According to HSE06, monoclinic HfO2 (P21/c) (+1% biaxial strain in the (010) plane) has a calculated smallest direct gap of 5.763 eV. Experimentally, unstrained HfO2 (monoclinic, P21/c) has a smallest direct gap of 5.61 eV (powder, 300 K, diffuse reflectance).
At the r2SCAN+SOC level, hexagonal NaICl2 (P63/mmc) shows a calculated smallest direct gap of 1.269 eV.
At the HSE06 level, Zn4SiGeO8 (F-43m) shows a calculated smallest direct gap of 3.941 eV.
According to SCAN, rhombohedral ordered Al0.5Ga0.5N (R3m) (+1.6% biaxial strain in the (0001) plane, other dimensions held) has a calculated smallest direct gap of 2.813 eV.
According to r2SCAN, CaAuF5 (P-1) (-1% biaxial strain in the (001) plane) has a calculated smallest direct gap of 3.076 eV.
According to r2SCAN+D3(BJ), tetragonal CdZnSi2P4 (I-4) has a calculated smallest direct gap of 1.689 eV.
According to GW (G₀W₀@r2SCAN), Zn3SSe2 (I-4m2) has a calculated smallest direct gap of 2.844 eV.
At the HSE06 level, half-Heusler NbIrGe (F-43m) shows a calculated smallest direct gap of 2.008 eV and a hole eff. mass (directional harmonic avg.) of 0.621 mₑ.
According to MGGAC, orthorhombic Al3GaP2As2 (Pmm2) has a calculated smallest direct gap of 2.232 eV.
According to HSE06, tetragonal In2BP3 (I-4m2) (-3% uniaxial strain along [001]) has a calculated smallest direct gap of 1.011 eV.
According to DD-RSH-CAM, H2Cd2O3 (P-3m1) has a calculated smallest direct gap of 3.569 eV.
According to HISS, orthorhombic La2CuAsS5 (Ima2) (on the lattice of La2CuSbS5) has a calculated smallest direct gap of 3.061 eV.
At the PBEsol+D3(BJ) level, tetragonal Mg2SnSiN4 (I-42m) shows a calculated smallest direct gap of 1.890 eV.
At the HSE06 level, orthorhombic ordered Sc0.25Al0.75N (Amm2) (-1.6% uniaxial strain along [010]) shows a calculated smallest direct gap of 4.392 eV.
According to DD-RSH-CAM, rhombohedral Li2InBiCl6 (R-3) has a calculated smallest direct gap of 4.692 eV.
According to M11, tetragonal GaSb2O4Br (P4/mmm) has a calculated smallest direct gap of 7.229 eV and a median of the optical transition energies of 11.58 eV.